First-principles data

Q: What does PBE+D3(BJ) give for a sheet of S2V in P-3m1 (thickness of 2 layers)?
A: The density of electronic states g(E) within roughly 0.2 eV on either side of the Fermi level is 0.694 states/eV per atom.

Task: estimate the r²SCAN result for Pt-site Pd in CoCuPt2 in Pmmm (with 25% palladium).
Answer: density of electronic states g(E) within roughly 0.4 eV on either side of the Fermi level 0.598 states/eV per atom, spin polarisation in the vicinity of the Fermi level -41.62 %, total magnetic moment per cell 5.296 μ_B and maximum site-projected spin moment 2.186 μ_B

Q: What does HSE give for a Cu3In2O6Sc(010) slab in C2/m (film thickness 14.8 Å)?
A: The theoretical band gap Eg is 1.73 eV.

Task: estimate the GGA-PBEsol result for Bi4La3Pt3 in I-43d.
Answer: density of electronic states g(E) within roughly 0.4 eV on either side of the Fermi level 0.774 states/eV per atom

Task: estimate the DFT-LDA result for the (110) surface of NaAgCl2 in P4/mmm (8.3 Å film).
Answer: theoretical band gap Eg 1.13 eV

Q: What does GGA-PBE give for Cd4SSe2Te2Zn in Cm?
A: The ρ is 5.324 g/cm^3, the average nearest-neighbor distance is 2.606 angstrom, the lattice parameter along the a axis is 14.51 angstrom, the cell length b is 4.393 angstrom, the cell parameter along the c axis is 10.78 angstrom and the β (conventional cell) is 119.3 degrees.

Task: estimate the HSE result for an I2KNa(11-20) slab in R-3m (film thickness 9.4 Å).
Answer: theoretical band gap Eg 4.42 eV

Task: estimate the DFT-LDA result for K3O8Ta in I-42m (remark: doubtful: it includes the strain energy of another functional's geometry).
Answer: ΔEf -1.73 eV/atom

Task: estimate the EAM (force field) result for Co3Ni4Pd8Pt in R3m.
Answer: incompressibility 184 GPa

Task: estimate the PBE+D3(BJ) result for a neutral Si vacancy (site 2 of 2) in Sn3GeSi2N8 in Pm (28-atom cell) (remark: doubtful: the moment doesn't fit the electron count, so bands are partly filled on this k-mesh).
Answer: total magnetic moment per cell 2.497 μ_B and maximum site-projected spin moment 0.919 μ_B

Q: What does GGA-PBEsol give for a LaSbTe(001) slab in P4/nmm (film thickness 9.4 Å)?
A: The surface energy per unit area is 0.38 J/m2.

Task: estimate the GGA-PBE result for AlN3Sr3 in P6_3/m.
Answer: ΔEf -0.78 eV/atom

Task: estimate the MACE-MPA-0 (machine-learned potential) result for a rutile HfO2(110) slab (film thickness 6.9 Å).
Answer: surface energy per unit area 0.73 J/m2

Q: What does GGA-PBEsol give for a CHf2N(11-20) slab in R-3m (film thickness 8.1 Å)?
A: The density of electronic states g(E) within roughly 0.2 eV on either side of the Fermi level is 0.344 states/eV per atom.

Task: estimate the GGA-PBE result for Mg3ZnO4 in R-3m.
Answer: theoretical band gap Eg 3.13 eV

Q: What does PBE+D3(BJ) give for a sheet of MoSe4W in C2/m (thickness of 3 layers)?
A: The average nearest-neighbor distance is 2.530 angstrom, the thickness t measured between outermost atomic centres is 16.14 angstrom and the average layer-to-layer distance is 6.391 angstrom.

Task: estimate the r²SCAN result for a CNTi4(100) slab in Cmmm (film thickness 10.6 Å).
Answer: theoretical band gap Eg 0.00 eV

Task: estimate the DFT-LDA result for a sheet of Bi5SbSeTe8 (remark: doubtful).
Answer: valence band maximum below the vacuum level 5.55 eV

Task: estimate the HSE06@PBE result for a scheelite-type GeO4Zr(001) slab (film thickness 7.9 Å).
Answer: theoretical band gap Eg 5.77 eV

In the lab, bulk O2Si (quartz, P3121) shows a band gap of 9.0 eV (approximate).
Q: What does HSE06@PBE give for an O2Si(010) slab in Cc (film thickness 4.4 Å)?
A: The theoretical band gap Eg is 7.25 eV.

Task: estimate the RPBE result for a MoSi2-type Ti2Zn(110) slab in I4/mmm (film thickness 4.3 Å) (remark: doubtful: it includes the strain energy of another functional's geometry).
Answer: surface energy per unit area 1.92 J/m2

Q: What does GGA-PBEsol give for an O6SbSn2Tl(010) slab in Amm2 (film thickness 8.6 Å)?
A: The average nearest-neighbor distance is 2.051 angstrom, the slab thickness between the outermost nuclei is 9.698 angstrom and the closest atom–atom distance is 1.983 angstrom.

Task: estimate the GGA-PBE result for Nb3Co8 in C2/m.
Answer: average distance from Co to its 12 nearest neighbors 2.599 angstrom

Task: estimate the WC result for AlGaN8Sc4Y2 in P1 (remark: doubtful: it includes the strain energy of another functional's geometry).
Answer: ΔEf -1.58 eV/atom

Task: estimate the SCAN result for a sheet of B2O3 in R-3c (4 layers).
Answer: valence band maximum below the vacuum level 7.54 eV

Q: What does GGA-PBE give for a HfN2Zr(11-20) slab in P-6m2 (film thickness 9.4 Å)?
A: The density of electronic states g(E) within roughly 0.2 eV on either side of the Fermi level is 0.499 states/eV per atom.

Experimentally, Fe0.5Pd0.5 (alloy, Fm-3m) has a saturation moment per atom of 1.586 μB.
Q: What does GGA-PBEsol give for FePd in P6_3/mmc?
A: The net magnetization is 1.58 Bohr magnetons per atom.

Q: What does GGA-PBEsol give for the (001) surface of Ni2Cu3 in C2/m (5.3 Å film)?
A: The electron work function is 4.78 eV.

Task: estimate the PET-OMat-S+D3(BJ) (machine-learned potential) result for Cd2S4SeZn3 in R3m.
Answer: G_VRH 22.86 GPa, aggregate Young's modulus Y (VRH) 61.31 GPa, elastic tensor component C11 94.41 GPa, elastic tensor component C12 49.87 GPa, elastic tensor component C13 43.25 GPa and elastic tensor component C33 118.9 GPa

Task: estimate the r²SCAN result for PdPtSi2 in Pmn2_1 (remark: doubtful: it includes the strain energy of another functional's geometry).
Answer: ΔEf -0.61 eV/atom

Q: What does GGA-PBE give for Sc-site Hf (site 1 of 2) in Al2N5Sc3 in R-3m (with 11.1% hafnium)?
A: The lattice parameter along the a axis is 3.085 angstrom, the cell parameter along the c axis is 37.56 angstrom, the ⟨d⟩ from the doped site to its 6 NNs is 2.201 angstrom and the volume change per atom is 0.132 %.

Task: estimate the GGA-PBE result for AlAsGaP in Pm (remark: doubtful: it includes the strain energy of another functional's geometry).
Answer: GaAlAs2–GaAlP2 mixing energy (Pmn21 endmembers as reference) 8.268 meV per atom